Computed values

[HSE] AgAlGeS4 (I-4): volume = 23.0 Å³/atom
[r²SCAN] Li2HgSiS2Se2 (C2): volume = 22.2 Å³/atom
[PET-OMAD-S+D3(BJ) (machine-learned potential)] ordered LiNbSe1.5S0.5 (P3m1), -3% uniaxial strain along [11-20]: volume = 15.9 Å³/atom
[PET-OMat-S (machine-learned potential)] B3N2P (I-4m2): volume = 7.7 Å³/atom
[r2SCAN+rVV10] titanium oxide Ti6O (P-31m), +3.6% uniaxial strain along [0001]: volume = 15.4 Å³/atom; vs measured: unstrained Ti6O (P-31m): volume 15.43 Å³/atom (diffraction)
[r²SCAN] Ti2ZnGa intermetallic (P4/mmm): volume = 15.3 Å³/atom
[HSE] SrLaAu2Ga2 (P-3m1): volume = 24.5 Å³/atom
[PET-OMat-S (machine-learned potential)] potassium rubidium thallium chloride KRb2TlCl6 (R-3): volume = 34.6 Å³/atom
[WC] cesium niobium chloride CsNbCl6 (R-3m): volume = 33.4 Å³/atom
[GGA-PBEsol] HfTiN2O (I4mm): volume = 15.6 Å³/atom
[r²SCAN] sodium magnesium tin selenide Na2MgSnSe4 (I-4): volume = 29.4 Å³/atom
[MACE-MPA-0 (machine-learned potential)] LiYSSe (R3m): volume = 21.9 Å³/atom